{"compound": "tetrataenite (NiFe)", "method": "PBE", "net spin moment [μB per atom]": 1.6, "experiment": "Fe0.5Ni0.5 (alloy, Fm-3m): saturation moment per atom 1.69 μB (experimental value quoted from Swartzendruber et al.)"}
{"compound": "Co₂Rh", "system": "(001)-oriented film, about 12 Å thick ({110} on the underlying cubic axes)", "method": "PBE", "net spin moment [μB per atom]": 1.4}
{"compound": "CuCrSe2", "space_group": "R3m", "system": "(11-20) surface, 5.5 Å film", "method": "PBEsol", "net spin moment [μB per atom]": 0.8}
{"compound": "ZnNi", "system": "(110)-oriented film, about 8 Å thick, with Fe for the outermost Zn", "method": "PBE", "net spin moment [μB per atom]": 1.0}
{"compound": "AgFe₃", "space_group": "Pm-3m, cubic", "method": "PBE", "net spin moment [μB per atom]": 2.0}
{"compound": "Pt₂Ni₄FeMn", "space_group": "P-4m2, tetragonal", "method": "PBE", "net spin moment [μB per atom]": 1.2}
{"compound": "NiPtCoFe", "space_group": "Pmm2, orthorhombic", "system": "(1 1 0) surface plane, 4.2 Å film", "method": "PBEsol", "net spin moment [μB per atom]": 1.5}
{"compound": "VO₂(R)", "method": "PBE", "net spin moment [μB per atom]": 0.3}